Relaxed structures from a DFT study of interstitial Ar in MgF2 (P42/mnm)

They can include metastable forms and reference structures, such as a clean host or a free molecule. Learned potentials proposed many of the starting structures, and made any amorphous part.

A periodic cell (ArF52Mg26), relaxed in r2SCAN:
79
Lattice="9.2388 0 -3.0447 0 4.6194 -9.1341 4.6194 9.2388 0" pbc="T T T"
F 8.265 10.003 -10.75
F 8.339 5.537 -10.651
Mg 6.967 6.976 -10.67
Mg 11.576 11.541 -10.655
F 10.223 12.981 -10.719
F 10.189 8.402 -10.611
Mg 4.801 4.585 -9.154
F 6.114 6.013 -9.174
F 10.669 5.995 -9.194
F 3.219 7.851 -9.167
F 6.021 10.632 -9.16
F 8.216 12.028 -9.25
Mg 9.183 4.59 -9.122
F 7.846 7.857 -9.126
Mg 4.62 9.241 -9.141
Mg 9.212 9.289 -9.139
F 10.646 10.635 -9.131
F 12.317 12.521 -9.068
Ar 2.324 4.614 -8.397
F 5.507 3.704 -7.562
F 8.341 5.563 -7.629
Mg 6.921 6.939 -7.601
Mg 11.531 6.932 -7.62
Mg 2.35 7.074 -7.593
F 10.146 8.334 -7.625
F 5.548 8.36 -7.609
F 3.709 10.123 -7.604
F 8.296 10.068 -7.56
F 12.963 10.162 -7.599
Mg 6.9 11.406 -7.59
Mg 11.526 11.521 -7.588
F 4.115 5.909 -7.497
F 5.126 12.583 -7.501
F 3.188 3.25 -6.137
F 7.823 3.229 -6.086
Mg 4.667 4.671 -6.06
Mg 9.201 4.654 -6.111
F 10.608 6.048 -6.127
F 7.847 7.839 -6.077
Mg 4.627 9.238 -6.067
Mg 9.249 9.208 -6.078
F 10.609 10.635 -6.087
F 6.154 5.969 -6.029
F 3.193 7.909 -6.033
F 6.058 10.572 -6.03
F 10.222 3.83 -4.671
Mg 2.318 2.327 -4.57
Mg 6.904 2.31 -4.581
F 0.894 3.709 -4.574
F 5.51 3.704 -4.555
F 3.701 5.535 -4.566
Mg 11.507 6.898 -4.583
F 5.534 8.306 -4.562
F 10.13 8.317 -4.559
F 12.865 10.1 -4.635
F 8.344 10.167 -4.563
F 8.359 5.542 -4.543
Mg 6.971 6.938 -4.546
F 1.411 1.39 -3.051
F 3.243 3.214 -3.062
F 7.851 3.195 -3.095
Mg 9.287 4.555 -3.078
F 6.002 6.038 -3.054
F 12.392 7.833 -3.098
Mg 13.705 9.26 -3.078
F 6.025 1.415 -3.035
Mg 4.618 4.633 -3.042
F 10.646 5.997 -3.029
F 3.224 7.816 -3.044
F 7.844 7.859 -3.027
Mg 4.631 9.213 -3.049
Mg 9.24 9.261 -3.043
Mg 2.286 2.357 -1.558
F 3.712 0.901 -1.469
F 5.537 3.722 -1.526
F 3.696 5.521 -1.524
Mg 6.974 6.864 -1.549
F 5.55 8.343 -1.477
F 1.04 1.808 -0.131

A periodic cell (ArF52Mg26, charge +2), relaxed in r2SCAN with forces of up to 0.11 eV/Å left:
79
Lattice="9.2388 0 -3.0447 0 4.6194 -9.1341 4.6194 9.2388 0" pbc="T T T"
F 8.33 5.607 -10.662
Mg 7.055 7.044 -10.731
F 10.058 8.338 -10.731
Mg 11.725 11.554 -10.736
F 10.066 12.7 -10.708
F 8.456 10.388 -10.479
Ar 4.655 5.702 -9.689
F 3.126 7.865 -9.183
Mg 4.578 9.214 -9.151
F 10.717 10.611 -9.151
Mg 9.223 4.668 -9.127
F 1.367 6.052 -9.14
F 10.557 6.092 -9.125
F 7.771 7.903 -9.11
Mg 9.315 9.066 -9.129
F 6.005 10.563 -9.127
Mg 9.269 11.871 -9.13
F 7.552 12.541 -9.146
F 12.408 12.522 -9.148
F 6.327 5.829 -8.914
F 8.477 10.389 -7.799
F 5.462 3.532 -7.647
F 8.339 5.643 -7.619
Mg 2.259 6.954 -7.597
F 5.454 8.235 -7.644
F 10.084 8.31 -7.559
F 3.789 10.16 -7.613
F 12.999 10.195 -7.636
Mg 6.743 11.566 -7.579
F 5.388 12.939 -7.608
Mg 6.989 7.059 -7.463
Mg 11.704 11.596 -7.548
F 3.649 5.663 -7.383
F 3.149 3.215 -6.129
F 7.803 3.337 -6.052
Mg 4.6 4.613 -6.12
Mg 9.204 4.715 -6.098
F 6.073 5.997 -6.078
F 10.666 6.001 -6.111
F 3.084 7.963 -6.084
Mg 4.611 9.192 -6.081
Mg 9.267 9.331 -6.09
F 6.053 10.553 -6.078
F 10.707 10.642 -6.11
F 7.785 8.022 -6.025
F 8.323 1.008 -4.567
Mg 2.298 2.329 -4.57
Mg 6.896 2.354 -4.564
F 5.441 3.65 -4.578
F 0.842 3.708 -4.571
F 10.009 3.824 -4.558
F 3.714 5.537 -4.568
F 8.354 5.692 -4.571
Mg 2.318 6.92 -4.575
Mg 11.57 6.923 -4.618
F 10.152 8.298 -4.637
Mg 6.873 6.949 -4.543
F 5.464 8.29 -4.544
F 8.383 10.2 -4.541
Mg 9.28 9.102 -3.15
Mg 9.208 0.057 -3.064
F 1.341 1.421 -3.059
F 7.777 3.39 -3.076
Mg 4.572 4.589 -3.066
Mg 9.202 4.78 -3.052
F 10.721 6.011 -3.051
F 3.183 7.873 -3.074
F 12.433 7.912 -3.106
Mg 4.551 9.259 -3.054
F 6.025 1.357 -2.975
F 3.135 3.24 -3
F 6.04 5.924 -3.04
F 7.774 7.835 -3.004
F 3.269 0.839 -1.771
Mg 2.046 2.472 -1.537
F 5.491 3.611 -1.496
F 3.751 5.548 -1.533
Mg 6.721 6.932 -1.542
F 5.418 8.342 -1.549

A periodic cell (ArF52Mg26, charge +2, atomic moments summing to 2 μB), relaxed in r2SCAN:
79
Lattice="9.2388 0 -3.0447 0 4.6194 -9.1341 4.6194 9.2388 0" pbc="T T T"
F 8.444 5.676 -10.702
Mg 7.014 7.022 -10.73
F 10.006 8.388 -10.713
Mg 11.716 11.575 -10.731
F 10.082 12.785 -10.675
F 8.458 10.437 -10.48
Ar 4.457 5.67 -9.154
F 1.423 6.035 -9.155
Mg 4.576 9.215 -9.15
Mg 9.21 4.662 -9.132
F 6.611 5.814 -9.149
F 10.562 6.1 -9.112
F 3.073 7.932 -9.143
F 7.76 7.965 -9.132
Mg 9.275 9.129 -9.113
F 6.009 10.551 -9.146
F 10.702 10.645 -9.145
Mg 9.275 11.938 -9.143
F 7.528 12.538 -9.136
F 12.415 12.517 -9.135
F 8.476 10.411 -7.786
F 5.44 8.187 -7.662
F 12.991 10.167 -7.652
F 5.458 3.541 -7.606
F 8.424 5.649 -7.586
Mg 2.14 7.053 -7.613
F 10.094 8.324 -7.579
F 3.789 10.17 -7.61
Mg 6.74 11.54 -7.586
F 5.394 12.928 -7.602
Mg 7.013 7.004 -7.548
Mg 11.705 11.577 -7.544
F 3.349 5.535 -7.194
F 6.032 5.971 -6.156
F 3.162 3.192 -6.125
F 7.816 3.317 -6.052
Mg 9.253 4.673 -6.095
F 10.693 5.995 -6.098
F 3.09 7.937 -6.11
F 7.775 7.988 -6.079
Mg 4.619 9.176 -6.1
Mg 9.266 9.305 -6.078
F 6.05 10.533 -6.09
F 10.713 10.631 -6.102
Mg 4.637 4.535 -6.046
F 8.352 0.996 -4.574
Mg 2.295 2.315 -4.585
F 0.85 3.693 -4.598
F 3.736 5.549 -4.575
F 8.349 5.657 -4.61
Mg 2.325 6.933 -4.558
Mg 6.885 6.936 -4.588
Mg 11.563 6.941 -4.599
F 5.459 8.265 -4.563
F 10.136 8.302 -4.607
F 8.371 10.2 -4.577
Mg 6.922 2.329 -4.546
F 5.46 3.628 -4.537
F 10.033 3.79 -4.536
Mg 9.246 0.048 -3.08
F 1.313 1.444 -3.089
F 3.099 3.299 -3.05
F 7.767 3.398 -3.063
Mg 9.183 4.792 -3.064
F 6.044 5.915 -3.065
F 3.177 7.885 -3.065
F 12.449 7.921 -3.096
Mg 9.265 9.158 -3.104
Mg 4.562 9.25 -3.068
F 6.051 1.353 -2.985
Mg 4.573 4.591 -3.044
F 10.704 6.033 -3.038
F 7.788 7.808 -3.042
F 3.327 0.907 -1.966
Mg 2.124 2.449 -1.56
Mg 6.736 6.931 -1.57
F 5.429 8.332 -1.57
F 5.434 3.583 -1.495
F 3.752 5.568 -1.526

A periodic cell (ArF52Mg26, charge +1, atomic moments summing to 1 μB), relaxed in r2SCAN:
79
Lattice="9.2388 0 -3.0447 0 4.6194 -9.1341 4.6194 9.2388 0" pbc="T T T"
F 8.414 5.642 -10.735
Mg 7.002 6.981 -10.667
F 10.069 8.362 -10.707
Mg 11.723 11.563 -10.729
F 10.092 12.725 -10.724
F 8.466 10.408 -10.477
Ar 4.494 5.701 -9.548
F 1.409 6.024 -9.152
F 3.073 7.932 -9.163
Mg 9.177 4.72 -9.124
F 10.507 6.147 -9.109
F 7.787 7.983 -9.113
Mg 9.315 9.115 -9.118
Mg 4.574 9.2 -9.146
F 5.995 10.564 -9.134
F 10.701 10.655 -9.143
Mg 9.286 11.976 -9.137
F 7.525 12.525 -9.148
F 12.419 12.518 -9.133
F 6.621 5.855 -9.045
F 8.484 10.417 -7.787
F 12.954 10.156 -7.665
F 5.477 3.547 -7.606
Mg 2.238 6.965 -7.596
F 5.457 8.214 -7.645
F 10.104 8.341 -7.552
F 3.788 10.162 -7.606
Mg 6.745 11.56 -7.579
F 5.391 12.937 -7.584
F 8.446 5.663 -7.515
Mg 7.003 6.991 -7.53
Mg 11.7 11.594 -7.535
F 3.538 5.639 -7.238
F 3.159 3.195 -6.122
Mg 4.597 4.605 -6.092
Mg 9.264 4.664 -6.079
F 6.068 5.979 -6.097
F 10.698 5.994 -6.077
F 3.083 7.966 -6.074
F 7.782 7.991 -6.064
Mg 4.618 9.171 -6.092
Mg 9.261 9.318 -6.079
F 6.036 10.546 -6.089
F 10.71 10.639 -6.089
F 7.832 3.302 -6.035
F 8.319 0.977 -4.556
Mg 2.276 2.332 -4.582
F 0.861 3.736 -4.614
F 5.455 3.652 -4.567
F 8.358 5.628 -4.577
Mg 2.309 6.916 -4.571
Mg 6.895 6.921 -4.576
Mg 11.566 6.943 -4.598
F 10.136 8.315 -4.598
F 8.351 10.202 -4.593
Mg 6.907 2.341 -4.525
F 10.043 3.775 -4.528
F 3.717 5.542 -4.534
F 5.483 8.289 -4.543
Mg 9.25 0.04 -3.073
F 1.18 1.543 -3.132
F 6.035 5.916 -3.059
F 3.174 7.884 -3.069
F 12.465 7.897 -3.098
Mg 9.225 9.159 -3.103
Mg 4.545 9.27 -3.068
F 6.011 1.364 -2.982
F 3.12 3.261 -3.03
F 7.77 3.366 -3.025
Mg 4.575 4.582 -3.048
Mg 9.207 4.752 -3.041
F 10.722 6.008 -3.046
F 7.813 7.745 -3.046
F 3.126 0.783 -2.07
Mg 2.104 2.402 -1.563
Mg 6.739 6.916 -1.565
F 5.429 8.332 -1.582
F 5.471 3.623 -1.5
F 3.756 5.565 -1.526

A periodic cell (ArF52Mg26, charge +1, atomic moments summing to 1 μB), relaxed in r2SCAN with forces of up to 0.15 eV/Å left:
79
Lattice="9.2388 0 -3.0447 0 4.6194 -9.1341 4.6194 9.2388 0" pbc="T T T"
F 8.324 10.12 -10.665
F 8.372 5.547 -10.638
Mg 6.978 6.972 -10.645
F 10.2 8.414 -10.61
Mg 11.6 11.58 -10.616
F 10.212 12.983 -10.636
Mg 4.686 4.652 -9.166
F 6.067 10.62 -9.15
Mg 0.081 4.584 -9.089
Mg 9.263 4.635 -9.11
F 1.428 6.039 -9.09
F 6.086 6.061 -9.14
F 10.664 6.07 -9.135
F 3.219 7.93 -9.133
F 7.881 7.885 -9.126
Mg 4.664 9.248 -9.06
Mg 9.261 9.296 -9.105
F 10.649 10.698 -9.092
F 7.901 12.475 -9.119
F 12.473 12.49 -9.067
F 3.789 5.767 -7.801
Mg 6.902 11.54 -7.663
F 8.369 5.535 -7.567
Mg 2.307 7.035 -7.611
Mg 6.994 6.967 -7.615
Mg 11.54 6.993 -7.595
F 5.594 8.376 -7.574
F 10.18 8.393 -7.579
F 12.997 10.137 -7.559
F 3.76 10.187 -7.552
F 8.354 10.212 -7.58
Mg 11.579 11.572 -7.575
F 5.409 12.842 -7.611
F 5.534 3.809 -7.544
F 2.786 3.883 -6.512
Mg 4.485 4.917 -6.267
Mg 9.308 4.626 -6.067
F 10.705 6.036 -6.053
F 6.013 6.13 -6.089
F 3.283 7.846 -6.058
F 7.918 7.845 -6.096
Mg 4.674 9.29 -6.056
Mg 9.243 9.295 -6.059
F 6.118 10.706 -6.055
F 7.967 3.141 -6.045
F 10.717 10.646 -6.021
F 3.972 2.816 -5.55
Mg 7.241 2.019 -4.551
F 3.72 5.541 -4.563
F 8.349 5.533 -4.551
Mg 7.015 7.007 -4.558
F 5.635 8.381 -4.59
F 10.202 8.4 -4.568
F 13.12 9.964 -4.571
Mg 2.328 2.284 -4.463
F 0.978 3.729 -4.542
F 10.209 3.739 -4.543
Ar 6.01 3.999 -4.457
Mg 11.536 7.012 -4.508
F 8.27 10.024 -4.463
F 6.085 1.43 -3.075
F 1.434 1.407 -2.974
F 8.021 3.105 -3.043
F 3.249 3.301 -2.988
Mg 9.308 4.641 -3.025
F 10.625 6.093 -2.998
F 5.937 6.17 -3.011
F 3.311 7.782 -3.026
F 7.932 7.804 -3.01
F 12.45 7.904 -3.007
Mg 4.753 9.151 -3.047
Mg 9.298 9.233 -3.009
Mg 4.406 4.877 -2.833
F 3.772 0.949 -1.53
Mg 2.351 2.317 -1.473
F 5.536 3.795 -1.55
Mg 7.002 6.935 -1.504
F 5.649 8.319 -1.471
F 3.665 5.637 -1.305

A periodic cell (ArF52Mg26), relaxed in r2SCAN with forces of up to 0.40 eV/Å left:
79
Lattice="9.2388 0 -3.0447 0 4.6194 -9.1341 4.6194 9.2388 0" pbc="T T T"
F 8.34 5.483 -10.671
Mg 6.94 6.95 -10.673
F 8.249 10.014 -10.746
Mg 11.562 11.548 -10.653
F 10.203 12.987 -10.733
F 10.162 8.392 -10.621
F 8.208 12.082 -9.272
F 6.073 6.001 -9.173
F 10.628 5.975 -9.195
F 3.193 7.841 -9.17
Mg 4.597 9.236 -9.152
F 6.006 10.639 -9.159
Mg 9.162 4.546 -9.098
Mg 4.749 4.562 -9.15
F 7.83 7.834 -9.145
Mg 9.195 9.274 -9.148
F 10.617 10.629 -9.144
F 12.24 12.549 -9.063
Ar 2.057 4.494 -8.407
F 5.475 3.698 -7.551
F 8.322 5.555 -7.627
F 3.96 5.781 -7.567
Mg 6.911 6.928 -7.615
Mg 11.495 6.92 -7.629
Mg 2.303 7.039 -7.613
F 5.514 8.325 -7.638
F 10.121 8.325 -7.632
F 3.679 10.106 -7.614
F 8.283 10.06 -7.58
F 12.932 10.166 -7.648
Mg 11.486 11.524 -7.598
Mg 6.851 11.35 -7.53
F 5.159 12.381 -7.227
F 3.161 3.223 -6.126
F 7.786 3.24 -6.098
Mg 4.605 4.655 -6.076
Mg 9.178 4.655 -6.106
F 6.064 5.991 -6.067
F 10.578 6.054 -6.121
F 7.822 7.823 -6.078
F 3.174 7.862 -6.064
Mg 4.598 9.205 -6.092
Mg 9.221 9.199 -6.079
F 10.566 10.639 -6.104
F 6.118 10.421 -5.97
F 10.207 3.852 -4.672
F 12.801 10.14 -4.732
Mg 2.291 2.303 -4.563
Mg 6.847 2.338 -4.603
F 5.475 3.72 -4.565
F 3.662 5.527 -4.57
F 8.306 5.527 -4.55
Mg 6.92 6.919 -4.561
Mg 11.497 6.905 -4.584
F 5.471 8.257 -4.575
F 10.122 8.32 -4.558
F 8.349 10.169 -4.551
F 0.875 3.692 -4.528
Mg 8.993 0.128 -3.202
F 3.226 3.206 -3.067
F 7.828 3.18 -3.098
Mg 9.26 4.564 -3.081
F 5.98 6.02 -3.054
F 3.179 7.821 -3.062
F 12.427 7.841 -3.088
Mg 4.587 9.214 -3.11
F 1.382 1.378 -3.046
F 6.015 1.405 -3.047
Mg 4.589 4.632 -3.048
F 10.625 6.015 -3.033
F 7.809 7.854 -3.046
Mg 9.213 9.254 -3.042
Mg 2.265 2.371 -1.572
Mg 6.949 6.872 -1.555
F 5.461 8.333 -1.554
F 3.666 0.884 -1.464
F 5.514 3.711 -1.534
F 3.674 5.519 -1.529
F 0.993 1.845 -0.172

A periodic cell (ArF52Mg26), relaxed in r2SCAN with forces of up to 0.12 eV/Å left:
79
Lattice="9.2388 0 -3.0447 0 4.6194 -9.1341 4.6194 9.2388 0" pbc="T T T"
F 8.299 5.551 -10.651
Mg 6.917 6.967 -10.671
F 10.001 8.302 -10.727
Mg 11.464 11.643 -10.698
F 8.265 10.127 -10.616
F 10.184 13.082 -10.605
Mg 9.227 4.62 -9.155
F 1.368 6.035 -9.157
F 10.61 6.035 -9.182
F 5.96 6.078 -9.154
Mg 4.599 9.264 -9.219
F 10.648 10.622 -9.179
Mg 4.558 4.684 -9.132
F 3.188 7.88 -9.135
F 7.789 7.861 -9.128
Mg 9.216 9.232 -9.146
F 5.995 10.648 -9.143
F 12.467 12.423 -9.142
F 7.791 12.512 -9.115
F 3.642 10.295 -7.818
F 5.431 3.621 -7.697
F 8.392 5.578 -7.672
Mg 2.211 6.968 -7.658
F 5.442 8.394 -7.65
F 0.871 3.715 -7.627
F 3.694 5.6 -7.563
Mg 6.913 6.909 -7.63
Mg 11.413 6.938 -7.631
F 10.045 8.331 -7.582
F 12.969 10.126 -7.615
F 8.296 10.171 -7.631
Mg 11.517 11.549 -7.63
Mg 6.892 11.554 -7.626
F 6.234 5.651 -6.295
Mg 4.379 9.495 -6.286
F 2.801 8.174 -6.232
F 3.178 3.167 -6.103
F 7.822 3.215 -6.123
Mg 4.608 4.514 -6.131
Mg 9.213 4.622 -6.112
F 10.586 6.059 -6.086
F 7.764 7.867 -6.096
Mg 9.183 9.291 -6.094
F 10.622 10.649 -6.113
F 5.936 10.653 -6.11
Ar 4.833 7.329 -5.246
F 8.284 0.928 -4.552
Mg 6.908 2.33 -4.583
F 0.903 3.742 -4.6
F 5.49 3.696 -4.574
F 3.508 5.359 -4.584
F 8.335 5.558 -4.591
Mg 11.516 6.97 -4.592
F 10.098 8.362 -4.596
F 8.349 10.21 -4.556
Mg 2.253 2.293 -4.54
F 10.144 3.81 -4.54
Mg 7.173 7.071 -4.414
F 6.257 8.762 -3.942
F 7.793 3.261 -3.081
Mg 4.592 4.627 -3.082
Mg 9.18 4.678 -3.051
F 6.035 6.067 -3.073
F 10.574 6.088 -3.057
F 3.21 7.871 -3.093
F 12.38 7.92 -3.08
Mg 9.194 0.028 -3.035
F 6.013 1.433 -3.05
F 1.209 1.688 -2.961
F 3.221 3.212 -3.034
Mg 4.677 9.329 -2.978
Mg 9.247 9.298 -3.025
F 8.145 7.684 -2.853
F 5.513 3.743 -1.566
F 3.688 5.572 -1.581
F 3.638 0.942 -1.536
Mg 2.274 2.393 -1.514
Mg 6.914 6.956 -1.49
F 5.49 8.33 -1.453

A periodic cell (ArF52Mg26, charge +1, atomic moments summing to 1 μB), relaxed in r2SCAN with forces of up to 0.11 eV/Å left:
79
Lattice="9.2388 0 -3.0447 0 4.6194 -9.1341 4.6194 9.2388 0" pbc="T T T"
F 12.674 12.406 -11.975
F 10.145 8.28 -10.708
F 8.347 10.115 -10.703
F 8.373 5.531 -10.639
Mg 6.97 6.94 -10.626
Mg 11.567 11.517 -10.606
F 10.143 12.904 -10.627
F 1.441 6.003 -9.153
F 3.202 7.882 -9.195
Mg 9.23 9.185 -9.196
F 10.632 10.552 -9.182
F 7.85 12.446 -9.152
Mg 0.099 4.623 -9.092
Mg 4.64 4.583 -9.109
Mg 9.254 4.59 -9.124
F 6.043 5.966 -9.142
F 7.866 7.792 -9.11
Mg 4.649 9.243 -9.128
F 6.05 10.639 -9.129
F 12.428 12.423 -9.07
Mg 2.337 6.909 -7.676
F 5.542 8.296 -7.656
F 10.187 8.286 -7.69
F 8.344 10.135 -7.687
F 5.502 3.616 -7.611
F 1.002 3.74 -7.558
F 3.741 5.514 -7.61
F 8.342 5.471 -7.57
Mg 6.898 6.873 -7.638
F 12.936 10.061 -7.633
F 3.756 10.155 -7.606
Mg 11.453 11.389 -7.634
Mg 6.965 11.548 -7.625
F 3.3 7.899 -6.276
Ar 10.928 5.506 -6.188
F 7.697 7.861 -6.154
Mg 9.137 9.177 -6.191
F 7.648 2.967 -6.073
F 3.232 3.199 -6.058
Mg 8.895 4.291 -6.109
Mg 4.643 4.571 -6.1
F 6.066 5.927 -6.112
F 1.483 6.017 -6.058
Mg 4.704 9.252 -6.129
F 10.568 10.476 -6.092
F 6.103 10.59 -6.106
F 9.867 7.605 -5.152
Mg 2.528 7.132 -4.762
Mg 2.346 2.247 -4.575
F 0.783 3.519 -4.563
F 5.517 3.637 -4.581
F 10.029 3.566 -4.611
F 8.317 5.451 -4.638
F 3.849 5.618 -4.607
Mg 6.929 6.899 -4.591
F 5.503 8.275 -4.574
F 8.377 10.046 -4.564
Mg 6.821 2.14 -4.508
F 12.963 10.084 -4.527
Mg 11.806 7.095 -4.378
F 10.767 8.807 -4.043
F 1.451 1.341 -3.057
F 3.251 3.205 -3.059
F 7.821 3.177 -3.076
Mg 4.722 4.585 -3.052
Mg 9.247 4.59 -3.081
F 6.082 5.987 -3.062
F 10.714 6.026 -3.094
F 7.878 7.809 -3.075
F 3.213 7.828 -3.044
Mg 4.652 9.231 -3.043
F 5.891 1.511 -2.895
Mg 9.173 9.272 -2.927
Mg 2.313 2.296 -1.538
F 5.577 3.731 -1.491
F 3.825 5.592 -1.529
Mg 6.955 6.901 -1.531
F 5.535 8.291 -1.53
F 3.673 0.891 -1.446

A periodic cell (ArF128Mg64, charge +1, atomic moments summing to 1 μB), relaxed in r2SCAN:
193
Lattice="-9.2388 -9.2388 0 9.2388 -9.2388 0 0 -9.2388 12.1788" pbc="T T T"
F 1.398 -17.092 0.028
Mg -0.005 -13.868 0.015
F 6.006 -12.461 0.013
F 1.363 -12.446 0.043
F 3.198 -10.61 0.045
F 7.833 -10.646 0.006
Mg -4.627 -9.253 0.01
Mg -0.022 -9.237 0.021
Mg 4.609 -9.227 0.017
F 6.011 -7.837 -0.001
F -6.006 -6.031 0.027
Mg -0.007 -0.008 0.001
Mg 4.632 -13.876 0.092
F -0.929 -17.569 1.517
Mg -2.313 -16.174 1.517
Mg 2.304 -16.173 1.547
F -3.706 -14.78 1.482
F 0.905 -14.775 1.538
F -0.92 -12.963 1.532
F -5.536 -12.947 1.468
Mg -6.951 -11.554 1.496
Mg -2.308 -11.555 1.51
Mg 6.908 -11.538 1.534
F -8.356 -10.159 1.515
F -3.708 -10.155 1.522
F 0.891 -10.155 1.531
F 5.519 -10.137 1.54
F -5.523 -8.318 1.518
F -0.936 -8.337 1.525
F 3.704 -8.311 1.532
Mg -2.33 -6.945 1.528
Mg 2.295 -6.92 1.477
F 0.881 -5.532 1.5
F -0.942 -3.704 1.492
F 3.697 -12.951 1.575
Mg 2.297 -11.547 1.555
F -3.716 -5.544 1.564
Mg -0.026 -18.47 3.024
Mg -4.603 -13.863 2.95
F -7.863 -12.469 3.02
F -3.186 -12.482 3.026
F -6.063 -10.582 2.983
F -1.395 -10.645 3.041
Mg -0.015 -9.252 3.042
Mg -4.626 -9.235 3.037
F 1.386 -7.871 2.973
F -1.448 -6.009 3.024
F 3.204 -6.012 3.004
Mg -0.059 -4.604 3.004
F -3.239 -17.06 3.062
F 1.381 -17.08 3.054
F -1.419 -15.262 3.062
F 3.218 -15.268 3.064
Mg -0.012 -13.863 3.053
Mg 4.612 -13.864 3.085
F 1.375 -12.452 3.074
F 6.005 -12.458 3.055
F 3.208 -10.629 3.071
F 7.823 -10.638 3.05
Mg 4.603 -9.228 3.056
F -3.221 -7.853 3.058
F -5.475 -12.753 4.334
F 0.913 -19.391 4.512
Mg -6.955 -11.499 4.496
Mg -2.299 -11.532 4.547
Mg 2.221 -6.968 4.462
F 0.741 -5.624 4.473
F -0.919 -17.603 4.59
F 3.696 -17.587 4.572
Mg -2.316 -16.179 4.571
Mg 2.306 -16.178 4.572
F 0.911 -14.773 4.57
F 5.527 -14.775 4.588
F -3.749 -14.719 4.594
F -0.944 -12.982 4.604
F 3.697 -12.955 4.593
F 8.318 -12.943 4.563
Mg 2.303 -11.555 4.582
Mg 6.912 -11.551 4.572
F -3.711 -10.151 4.553
F 0.923 -10.127 4.579
F 5.521 -10.131 4.585
F -0.885 -8.313 4.573
F 3.7 -8.287 4.592
Mg -2.308 -6.927 4.57
F -6.504 -14.623 5.588
Mg -4.789 -13.617 5.869
F -7.825 -12.461 6.038
F -1.37 -19.918 6.085
Mg 0.08 -18.577 6.05
F -3.181 -17.111 6.144
F 1.41 -17.115 6.089
F -1.313 -15.382 6.12
F 3.219 -15.278 6.096
F 7.835 -15.266 6.106
Mg 0.024 -13.875 6.092
Mg 4.616 -13.871 6.102
F 1.38 -12.451 6.106
F 6.017 -12.466 6.099
F -3.28 -12.381 6.077
F -5.988 -10.697 6.074
F 3.22 -10.652 6.097
F -1.381 -10.633 6.084
Mg 4.6 -9.254 6.111
Mg -4.616 -9.241 6.082
Mg 0.022 -9.22 6.095
F -3.214 -7.852 6.09
F 1.46 -7.792 6.096
Mg -0.001 -4.643 6.067
F -5.326 -15.629 6.64
F -0.869 -22.205 7.613
Mg -2.287 -20.821 7.612
Mg 2.319 -20.817 7.607
F 0.977 -19.459 7.619
F -3.663 -19.388 7.617
F -0.751 -17.786 7.612
F 3.696 -17.607 7.616
Mg -2.041 -16.517 7.618
Mg 2.32 -16.193 7.611
Mg 6.925 -16.179 7.617
F -8.286 -14.787 7.613
F 0.92 -14.784 7.608
F 5.529 -14.781 7.616
F -5.527 -12.999 7.598
F -0.95 -12.974 7.619
F 3.699 -12.962 7.612
Mg 2.313 -11.555 7.621
Mg -2.295 -11.483 7.617
F -3.704 -10.133 7.61
F 0.928 -10.13 7.621
F -0.891 -8.33 7.617
F -5.591 -17.712 7.699
Mg -6.942 -16.238 7.702
Ar -3.258 -14.509 7.702
Mg 0.017 -23.127 9.143
F -3.217 -21.708 9.131
F -1.365 -19.924 9.143
Mg 4.621 -18.49 9.148
F -3.201 -17.095 9.094
F 1.408 -17.112 9.135
F 6.02 -17.092 9.135
F -1.271 -15.419 9.126
F 3.218 -15.275 9.126
F 7.855 -15.278 9.134
Mg 0.028 -13.885 9.134
Mg 4.616 -13.869 9.125
F 1.378 -12.461 9.127
F -1.398 -10.649 9.148
F 1.465 -21.748 9.161
F 3.258 -19.955 9.159
Mg 0.077 -18.572 9.176
Mg -4.603 -18.547 9.166
F -7.85 -17.084 9.196
F -6.019 -15.224 9.195
F -3.345 -12.351 9.173
F 3.236 -10.69 9.154
Mg -0.005 -9.248 9.152
Mg -4.858 -13.655 9.346
F -0.925 -17.616 10.641
Mg 2.31 -16.177 10.645
F 5.534 -14.777 10.636
F -3.733 -14.713 10.629
F -0.963 -12.994 10.615
F 3.696 -12.966 10.64
F 0.928 -24.017 10.68
F -0.893 -22.204 10.652
Mg -2.299 -20.815 10.659
Mg 2.273 -20.758 10.725
F -3.686 -19.4 10.676
F 0.917 -19.399 10.704
F 5.529 -19.376 10.684
F -5.512 -17.575 10.652
F 3.693 -17.587 10.653
F 8.32 -17.582 10.663
Mg -6.927 -16.19 10.713
Mg -2.317 -16.184 10.663
Mg 6.928 -16.177 10.657
F 0.917 -14.77 10.659
Mg 2.298 -11.569 10.657
Mg -2.316 -11.537 10.682
F 0.906 -10.16 10.658
F 3.631 -22.138 10.872
Mg 4.62 -13.866 12.141
F -1.398 -24.507 12.177
F -3.215 -21.713 12.17
F -6.031 -19.882 12.164
F -1.396 -19.893 12.177
F -3.241 -17.071 12.168
F 1.38 -17.081 12.158
F -1.426 -15.266 12.168
F 3.221 -15.266 12.155
Mg -0.025 -13.865 12.162
F 1.368 -12.463 12.161
